Computed values

At the PBE level, lanthanum copper oxyselenide [P4/nmm] (remark: without LO-TO splitting) shows a highest-frequency Γ mode without LO–TO splitting of 422 cm⁻¹.

According to HSE06, As1 B2 Sb1 [R3m] has a calculated band-gap energy of 1.4 eV.

According to PBE, Ba2 Fe1 O6 V1 [Pmm2] has an electronic density of states near the Fermi level (within about 0.2 eV) of 0.268 states/eV per atom, an electron spin polarization in an energy window around EF of -37.46 % and a maximum local spin moment of 3.311 μB.

According to r²SCAN, PbSi5C3Ge3 [Cm] has a mean bond length between the Pb site and its 4 nearest neighbours of 2.777 Å.

According to r²SCAN, Ge5 S2 Se3 [C2/m] (under an applied pressure of 1.5 GPa) has a cell volume per atom of 21 A^3/atom.

According to PBE+D3(BJ), Ga1 P1 S2 Te2 [C2] has a mean bond length between the Ga site and its 2 nearest neighbours of 2.350 Å.

At the PBE level, ScAl3N4 [Pm-3m] (+2% uniaxial strain along [110]) shows a strain energy of 5.063 meV/atom and a uniaxial stress (tension positive) of 8.494 GPa.

According to vdW-DF-cx, Ba4 Cl7 I1 [Pm] has a calculated band-gap energy of 4.4 eV.

According to PBE, C1 Co4 Mo6 Ni2 [Fd-3m] has a maximum local spin moment of 0.000 μB.

According to PBEsol, Ru4GeSi3 [R3] has a G_VRH of 105.2 GPa, a Young's modulus (Voigt–Reuss–Hill average) of 272.3 GPa, a C11 of 380.2 GPa, a C12 of 153.2 GPa and a C13 of 130.2 GPa.

At the r²SCAN level, Bi1 Eu3 P1 [P-6m2] shows an E_f of -0.9 eV per atom.

According to PBEsol, PtPd2Cd [C2/m] (+0.75% biaxial strain in the (100) plane) has a cell volume per atom of 16 A^3/atom.

According to PET-OMat-S (machine-learned potential), tritantalum pentanitride [Cmcm] (+1.6% (001) biaxial strain, out-of-plane dimension fixed) has a strain energy of 11.67 meV/atom and an average of the two in-plane principal stresses (tension taken as positive) of 8.611 GPa.

According to PBE, LaLuO3 [P21/m] has a D_calc of 8.230 g/cm³, an average nearest-neighbor distance of 2.242 Å, a lattice parameter a of 5.881 Å, a b of 3.753 Å, a c of 6.617 Å and an angle between the a and c axes of the conventional cell of 90.90 degrees.

At the PBEsol level, Ge1 S1 Se1 Sn1 [R3m] (-1% (0001) biaxial strain) shows a calculated band-gap energy of 0.2 eV.

In experiments on Sb (Fm-3m), the volume is 24.49 Å³/atom (diffraction). According to PBEsol+D3, elemental antimony [Fm-3m] has a cell volume per atom of 25 A^3/atom.

At the PBEsol level, Al2 Ga1 N3 [Cm] (ordered, space group Cm, 44% unlike pairs) shows a lattice parameter a of 11.48 Å, a b of 3.136 Å, a c of 7.419 Å, a D_calc of 4.261 g/cm³, an average nearest-neighbor distance of 1.899 Å and an angle between the a and c axes of the conventional cell of 104.8 degrees.

According to MACE-MPA-0 (machine-learned potential), La1 O6 Sr2 Ta1 [P4/mmm] has a minimum optical phonon frequency ω_min at the Γ point (imaginary modes negative) of -273.5 cm⁻¹.

At the PBE level, Al1 Ga1 P2 [Pm] (ordered, space group Pm, 56% unlike pairs) (remark: doubtful: it includes the strain energy of another functional's geometry) shows an energy difference ΔE with respect to the Pm arrangement having 44% dissimilar-atom pairs of 0.508 meV/atom.

Experimentally, YS (Fm-3m) has a bulk modulus of 96.95 GPa (single crystal, from ultrasonic single-crystal elastic constants). At the LDA level, NaCl-type yttrium monosulphide shows a bulk modulus of 114 GPa.

According to mBJ, K1 Na1 Nb2 O6 [R3] has a calculated direct band gap of 3.079 eV.

At the rev-vdW-DF2 level, C1 K1 O2 [C2/m] shows a calculated band-gap energy of 3.4 eV.

At the vdW-DF-cx level, In1 N4 Sc3 [R-3m] (under an applied pressure of 15 GPa) shows a calculated direct band gap of 1.597 eV.

At the PBEsol level, In5 Sn1 [C2/m] (+0.75% (010) biaxial strain) shows a lattice parameter a of 16.83 Å, a b of 3.392 Å, a c of 5.625 Å, a D_calc of 7.398 g/cm³, an average nearest-neighbor distance of 3.273 Å and a minimum distance from In to its nearest neighbors of 3.270 Å.

At the LDA level, Mg1 O2 Zn1 [P3m1] shows a relative total energy (P-4m2 phase taken as zero) of -12.51 meV/atom.

At the PBEsol level, InGaPSb [Pmm2] shows a minimum optical phonon frequency ω_min at the Γ point (imaginary modes negative) of 50.69 cm⁻¹.

At the r²SCAN+D3(BJ)-ATM level, Ga1 In1 S2 [P-6m2] (remark: without LO-TO splitting) shows a highest-frequency Γ mode without LO–TO splitting of 339 cm⁻¹.

According to PBE, Al6 Cu3 Mn2 Re1 [C2/m] (+4.5% axial strain along [001] at fixed cross-section) has an electronic density of states near the Fermi level (within about 0.4 eV) of 0.477 states/eV per atom, an electron spin polarization in an energy window around EF of -19.88 %, a maximum local spin moment of 2.631 μB, a strain energy of 15.68 meV/atom and a uniaxial stress (tension positive) of 7.838 GPa.

According to r²SCAN, Si4 Ti1 W1 [Amm2] (-2.4% (001) biaxial strain) has a longest center-to-vertex distance in the W coordination polyhedron of 2.740 Å and a strain component in the direction normal to (001) of 3.189 %.

At the HSE06@PBE level, GaAl4N5 [Imm2] shows a calculated direct band gap of 4.470 eV.

At the HSE06@PBE level, C6 Ge1 Si5 [P3m1] (uniaxially strained by +3% along [11-20]) shows a calculated direct band gap of 4.080 eV.

At the HSE06@PBE level, cubic perovskite potassium trifluorozincate shows a calculated direct band gap of 7.885 eV.